Computed values

| compound | symmetry | method | result | observed |
|---|---|---|---|---|
| BaAg$_{2}$SnSe$_{4}$ | I222 | r²SCAN+rVV10 | calculated electronic band gap 0.38 eV | band gap 1.42 eV (298 K, diffuse reflectance) |
| BaAg2TiSe4 | I222 | r2SCAN meta-GGA | calculated lowest direct bandgap 0.40 eV | - |